DFT results

Experiment gives unstrained SnS1.25Se0.75 (alloy, P-3m1) an optical gap of 1.71 eV (300 K, piezoreflectance). When Sn4S5Se3 (Cm) (under uniaxial strain of +3% in the [010] direction) is calculated with PBE+D3(BJ), the calculated band gap is 0.58 eV. We ran GGA-PBEsol on B11 TiAg (P4/nmm) (+1.5% biaxial strain in the (001) plane) and found that its calculated band gap is 0.00 eV. When LaYO3 (P3m1) is calculated with GW (G0W0@PBE), the calculated band gap is 5.69 eV. We ran HSE on SnGe4Si (Imm2) (ε_biax = +2% in the (001) plane) and found that its calculated band gap is 0.22 eV. When ZnO (phase not stated) is measured, the band gap is 3.37 eV (intrinsic ZnO). When B1 ZnO is calculated with HSEsol, the calculated band gap is 2.58 eV. When H4MnO2Br2 (C2/m) (under uniaxial strain of +2% in the [010] direction) is calculated with HSE (remark: not the ground state), the calculated band gap is 4.47 eV. When In4N3As (Amm2) (-2% biaxial strain in the (010) plane) is calculated with GGA-PBE, the calculated band gap is 0.00 eV. Experimentally, Si0.5Ge0.5 (alloy, amorphous) has an optical gap of 1.45 eV (film, hydrogenated a-Si,Ge:H, about 50 at.% Ge, glow discharge, Tauc plot). When SiGe (Cm) (at a pressure of 1 GPa) is calculated with LDA, the calculated band gap is 0.00 eV. We ran HSE on MgZnSi2O6 (R3) and found that its calculated band gap is 6.93 eV. When TiSiC2 (R3m) is calculated with r²SCAN0, the calculated band gap is 2.96 eV. We ran optB88-vdW on GaIn3O6 (Pm) (+3% uniaxial strain along [100]) and found that its calculated band gap is 0.78 eV. When a 2D form of GeSe is calculated with LDA, the calculated band gap is 2.12 eV. When Ba3Pb2SnO9 (Cmmm) (at 10 GPa) is calculated with MS2, the calculated band gap is 0.00 eV. We ran GGA-PBE on Hf2CN (P4/mmm) (ε_biax = +1% in the (100) plane) and found that its calculated band gap is 0.00 eV. When Mg4SnSiO8 (P3m1) (under uniaxial strain of +0.5% in the [0001] direction) is calculated with HSE06@PBE, the calculated band gap is 4.71 eV. In the lab, MgZn3O4 (alloy, P63mc) shows a band gap of 3.83 eV (film, optical absorption). When MgZn3O4 (Amm2) (under uniaxial strain of +2.25% in the [001] direction) is calculated with HSE06@PBE, the calculated band gap is 2.95 eV. When unstrained BN (phase not stated) is measured, the band gap is 5.9 eV (298 K). We ran PBEsol+D3(BJ) on w-BN (under uniaxial strain of +3% in the [0001] direction) and found that its calculated band gap is 4.88 eV. We ran GGA-PBEsol on ZrTiSiGe (Pm) (ε_biax = +0.75% in the (001) plane) and found that its calculated band gap is 0.00 eV. When GaAl3Sb4 (P-4m2) (at a pressure of 8 GPa) is calculated with optB88-vdW, the calculated band gap is 0.93 eV. We ran GGA-PBE on In2AlP3 (P3m1) and found that its calculated band gap is 1.00 eV. In experiments on KHgSb (P63/mmc), the band gap is 0.2 eV (roughly, an indirect gap, at 10 K, by angle-resolved photoemission, on a single crystal). We ran HSE03 on KHgSb (P63/mmc) and found that its calculated band gap is 0.00 eV. We ran GGA-PBE on LuScTi2O7 (C2) and found that its calculated band gap is 3.69 eV. When Nb3V3Mn2 (R3m) is calculated with revPBE, the calculated band gap is 0.00 eV. We ran HSE06@PBE on In5GaP6 (Pm) (uniaxial strain ∥ [010]: -4.5%, transverse dimensions constant) and found that its calculated band gap is 1.52 eV.